r2SCAN predicts that Y6InBiO2 (Fm-3m) (+1% uniaxial strain along [110]) has an electronic DOS in a window of about ±0.2 eV centered on the Fermi energy of 0.892 states/eV per atom, an E_strained − E_unstrained of 0.505 meV per atom and a stress along the uniaxial loading direction (positive for tension) of 0.714 GPa. PBEsol predicts that CuLi2 (#139) (lattice parameters set to Ag2Cu values) has a softest optical mode frequency at q = 0 (negative if unstable) of 247.7 cm-1. r2SCAN predicts that SnHfSiGeO7 (P1) (-3.6% uniaxial strain along [001], other dimensions held) has a total (electronic + ionic) dielectric constant of 19. r2SCAN+D3(BJ) gives rhombohedral BS an a of 3.043 angstrom, a c-axis lattice parameter of 20.23 angstrom, a theoretical density of 2.632 g/cc and an average nearest-neighbor distance ⟨dNN⟩ of 1.820 angstrom. In the lab, it shows a = 3.059, c = 20.371 Å (rhombohedral r-BS, hexagonal setting, powder X-ray diffraction). PET-OMAD-S (machine-learned potential) predicts that AlZnCa (#74) has a volume per atom of 20 Å^3/atom. r2SCAN+SOC predicts that Ta2TiSi6 (#21) has a volume per atom of 14 Å^3/atom. HSE06 gives GaAlIn2S4 (#1) (lattice parameters set to In2AlGaSe4 values) a computed energy band gap of 1.9 eV. r2SCAN+SOC predicts that In2B2P3Sb (R3m) has an electronic DOS in a window of about ±0.2 eV centered on the Fermi energy of 0.022 states/eV per atom. PBEsol gives CdSrBaB2O6 (#8) a volume per atom of 13 Å^3/atom. r2SCAN predicts that Zn2HgCd5S8 (#156) has a CBM effective mass of 0.15 m0. RS-DDH predicts that Ba2CuO2F (R-3m) (+2% biaxial strain in the (0001) plane) has a computed minimum direct band gap of 4.734 eV. HSE06 gives Al2Cu2SeSTe2 (#5) (-1.5% strain applied along the [010] axis) a computed minimum direct band gap of 1.817 eV. r2SCAN+rVV10 gives CuMnSe2 (#115) an electronic DOS in a window of about ±0.2 eV centered on the Fermi energy of 0.404 states/eV per atom, a mean Fermi velocity ⟨vF⟩ of 3.969 10⁵ m/s, a degree of spin polarisation around EF of 100 %, a Voigt–Reuss–Hill shear modulus of 14.56 GPa, a VRH Young's modulus of 37.55 GPa and an elastic stiffness c11 of 66.97 GPa. PET-OMAD-S (machine-learned potential) predicts that Sn3Ge4C (P3m1) (+1% uniaxial strain along [0001]) has a softest optical mode frequency at q = 0 (negative if unstable) of 27.58 cm-1. r2SCAN gives Al3IrHf3Si2 (#189) a computed energy band gap of 0.0 eV. AM05 gives CoCaGeSi2 (#107) an electronic DOS in a window of about ±0.2 eV centered on the Fermi energy of 0.376 states/eV per atom.